Computed values

| Crystal | Symmetry | Case | Theory | Remark | Result | expt. |
|---|---|---|---|---|---|---|
| Cd2HgSe3 | #9 | - | r2SCAN | - | shortest distance from Hg to its first shell of neighbours 2.676 Å; longest distance from Hg to its first shell of neighbours 2.680 Å | - |
| Li2Mg2TlGaO6 | #5 | (001) biaxial strain, ε = -0.75% | HSE06 | - | calculated smallest direct gap 3.612 eV | - |
| SrCuZnGa | #160 | - | PBEsol | - | density of states within about 0.2 eV of the Fermi level 0.585 states/eV per atom; mean Fermi velocity 4.888 10⁵ m/s; shear modulus (Hill average) 25.97 GPa; Young's modulus (Hill average) 67.13 GPa; elastic constant C11 125.6 GPa; elastic constant C12 45.44 GPa | - |
| Ag2GeTe2S | #36 | - | PBE0 | - | energy of mixing from Ag2GeS3 and Ag2GeTe3 in the Cmc21 structure 35.3 meV/atom | - |
| Al3BN4 | #160 | - | PBEsol | - | volume 9.4 Å³ per atom | - |
| K2SnPbF6 | #6 | - | PET-MAD-S 1.6+D3(BJ) (machine-learned potential) | - | elastic Debye temperature 172.2 K | - |
| KSrBiI6 | P312 | on the lattice of KCaBiI6 | PBEsol | without LO-TO splitting | highest zone-center phonon 145 cm⁻¹ | - |
| CsSnCl3 | #140 | same cell size and shape as CsSnBr3 | HSE06 | - | calculated smallest direct gap 2.071 eV | CsSnCl3 (Pm-3m): optical gap = 2.83 eV (at room temperature, by diffuse reflectance, on a powder) |
| HfPtSi | #216 | - | PBEsol | - | calculated band gap 1.30 eV | - |
| SrMn2Sb2 | #164 | (0001) in-plane biaxial strain of +2%, no out-of-plane cell relaxation | HSE06 | not the ground state; doubtful: it relaxed to a cell whose proportions differ from the given one's by over 8% | largest spin moment on one atom 4.721 μB; energy relative to the unstrained cell 7.971 meV/atom; mean in-plane stress, positive in tension 2.058 GPa | - |
| HfNiBi | #216 | (110) in-plane biaxial strain of +3%, no out-of-plane cell relaxation | PBEsol | - | density of states within about 0.2 eV of the Fermi level 0.629 states/eV per atom; mean Fermi velocity 4.499 10⁵ m/s; energy relative to the unstrained cell 26.21 meV/atom; mean in-plane stress, positive in tension 6.536 GPa | - |
| Y3Ir2Cu | #123 | - | r2SCAN | - | formation energy -0.69 eV per atom | - |
| NaSr2LaTe4 | #10 | - | LDA | - | volume 33.5 Å³ per atom | - |
| zincblende NiN | - | same cell size and shape as MnN | r2SCAN+rVV10 | - | density of states within about 0.2 eV of the Fermi level 0.832 states/eV per atom; mean Fermi velocity 5.253 10⁵ m/s; largest spin moment on one atom 0.000 μB | - |
| BaCuGe3 | #107 | same cell size and shape as BaAuGe3 | HSE06 | - | density of states within about 0.2 eV of the Fermi level 0.209 states/eV per atom | - |
| Al5N2As3 | #160 | - | r2SCAN+SOC | - | density of states within about 0.2 eV of the Fermi level 0.053 states/eV per atom | - |
| CoCuTi2 | #44 | - | MACE-MPA-0 (machine-learned potential) | - | shear modulus (Hill average) 29.47 GPa; Young's modulus (Hill average) 82.10 GPa; Poisson's ratio (Hill average) 0.393; longitudinal speed of sound in a polycrystal 5.059 km/s; transverse speed of sound in a polycrystal 2.124 km/s; elastic Debye temperature 297.7 K | - |
| WAlB4 | #191 | - | MS-PBEl | - | volume 8.7 Å³ per atom | - |
| SnSe | #87 | - | revTPSS | doubtful: it includes the strain energy of another functional's geometry | formation energy -0.39 eV per atom | SnSe (SOL-B): formation enthalpy = -22.6 kcal/mol (298 K) |
| Ti2TaSn | #63 | - | PBEsol | - | density of states within about 0.2 eV of the Fermi level 0.853 states/eV per atom; shear modulus (Hill average) 64.19 GPa; Young's modulus (Hill average) 168.0 GPa; Poisson's ratio (Hill average) 0.309; longitudinal speed of sound in a polycrystal 4.968 km/s; transverse speed of sound in a polycrystal 2.613 km/s | - |
| SrHfPd2 | #123 | - | PBEsol | - | lowest optical phonon at the zone centre (negative if imaginary) 65.74 cm⁻¹ | - |
| montroydite (HgO) | - | +2.25% shear deformation between [100] and [001] | r2SCAN+D3(BJ) | doubtful: two programs disagree under rVV10 | calculated band gap 1.56 eV | unstrained HgO (Pnma): band gap = 2.2 eV (at an unstated temperature) |
| RbBrF6 | R-3m | +3% biaxial strain in the (10-10) plane | HSE06 | without LO-TO splitting | highest zone-center phonon 593 cm⁻¹ | unstrained RbBrF6 (R-3): highest zone-centre phonon = 564 cm⁻¹ (powder, Raman spectroscopy at room temperature) |
| CsSrAlI6 | #149 | - | rSCAN | - | calculated band gap 2.80 eV | - |